DFT results

HISS predicts that trigonal Ag₅Al₃ in P3m1 has a volume of 17.0 A^3/atom.

HSE06 hybrid DFT predicts that hexagonal CrPdP in P-62m (spins up-up-down) has a calculated energy gap of 0.00 eV.

DFT-LDA gives rhombohedral NpB₂Si in R-3m a volume of 14.2 A^3/atom.

DFT (PBEsol) gives half-Heusler TbPtSb a formation enthalpy of -1.17 eV atom⁻¹.

HSE06 hybrid DFT predicts that tetragonal Rb₂CaMgSb₂ in P-4m2 has an a of 5.117 Å, a c lattice constant of 8.602 Å, a volumetric mass density of 3.531 g/cm³ and a nearest-neighbor distance averaged over all atoms of 3.324 Å.

PET-OMat-S (machine-learned potential) predicts that tetragonal LaRuMnSi₂ in I-4m2 has a bulk modulus B of 115 GPa.

HSE06 hybrid DFT gives trigonal Co₃In₂ in P-3m1 a calculated energy gap of 0.00 eV.

PET-OMAD-S (machine-learned potential) gives tetragonal Nb₈Au in I4/mmm a G_VRH of 38.29 GPa, a Young's modulus E in the Hill approximation of 106.5 GPa, an elastic stiffness c11 of 211.9 GPa, an elastic stiffness c12 of 133.8 GPa, an elastic stiffness c13 of 136.2 GPa and an elastic stiffness c33 of 216.4 GPa.

r2SCAN meta-GGA gives B7As3Bi4 in R3m a volumetric mass density of 7.654 g/cm³, a nearest-neighbor distance averaged over all atoms of 2.189 Å, an a of 3.679 Å, a c lattice constant of 63.11 Å and a ⟨d⟩ from the B site to its 4 NNs of 2.255 Å.

SevenNet-0 (machine-learned potential) predicts that tetragonal MnAg₇ in I4/mmm (remark: doubtful) has a bulk modulus B of 92 GPa.

HSE06 hybrid DFT gives monoclinic BaSrCuAsO in Pm (Pm order with 64% unlike pairs) an a of 6.861 Å, a b-axis lattice constant of 4.144 Å, a c lattice constant of 8.541 Å, a volumetric mass density of 5.455 g/cm³ and a nearest-neighbor distance averaged over all atoms of 2.345 Å.

SevenNet-l3i5 (machine-learned potential) predicts that tetragonal Pt₈Zr in I4/mmm has a volume of 16.2 A^3/atom.

Experiment gives TiAl2 (Cmmm) a volume of 16.09 Å³/atom (diffraction). HSE06 hybrid DFT gives orthorhombic TiAl₂ in Cmcm a volume of 16.0 A^3/atom.

DFT (PBEsol) predicts that Pb2Ge3C in Cm has a volume of 23.8 A^3/atom.

G0W0+BSE gives monoclinic BaSrO₄ in C2/m (at 8 GPa) an Eb^exc of the direct-exciton ground state of 1.503 eV, an optical reflectivity at a wavelength of 589 nm of 8.939 % and an optical constant n at 589 nm of 1.853.

DFT (PBEsol) gives rhombohedral CaLa₂GeO₆ in R-3 an elastic stiffness c13 of 76.57 GPa, an elastic stiffness c33 of 227.9 GPa, an elastic stiffness c44 of 41.40 GPa, a Poisson's ratio (Hill) of 0.329, a longitudinal wave velocity of the polycrystalline aggregate of 5.690 km/s and a transverse sound velocity vt of the polycrystalline aggregate of 2.871 km/s.